First-principles data

formula  symmetry  theory  result  experiment
monoclinic WOSF  C2, no. 5  r2SCAN+rVV10  ρ_calc 6.38 g cm⁻³; energy above the lowest-energy combination of other phases 79 meV/atom; crystal binding energy relative to isolated atoms 5.72 eV atom⁻¹  -
cubic Cs2LiInF6  Fm-3m, no. 225  r²SCAN  magnetic moment per atom 0.00 μB/atom  -
hexagonal Ca  P6_3/mmc, no. 194  r2SCAN+rVV10  formation energy from the elements 0.00 eV atom⁻¹  -
Li2(N3)Cl  C2/m  r²SCAN  ρ_calc 1.89 g cm⁻³; energy above the lowest-energy combination of other phases 46 meV/atom  -
tetragonal NaCuIn2S4  I-4, no. 82  r²SCAN  average volume per atom 23.8 Å³/atom  -
orthorhombic RbBiMo2O8  Pccm, no. 49  r2SCAN, averaged at 300 K  average effective mass of holes 0.97 m_0  -
orthorhombic ordered Cs0.5Rb0.5LiO  Immm, no. 71  HSE  calculated band gap 2.51 eV  -
tetragonal Zr3SiO8  I-42m, no. 121  r²SCAN  shear modulus μ 40.1 GPa; Young's modulus 114 GPa  -
beta-KBiP2Se6  -  G0W0 with spin-orbit coupling  calculated band gap 2.16 eV  -
α-NaFeO2-type KBiS2  -  r2SCAN+rVV10  average volume per atom 26.8 Å³/atom  volume = 27.18 Å³/atom (293 K, diffraction)
monoclinic NbBrCl3  C2/m, no. 12  r2SCAN+rVV10  magnetic moment per atom 0.00 μB/atom  -
rhombohedral SrPoF6  R-3, no. 148  GGA-PBEsol  magnetic moment per atom 0.00 μB/atom  -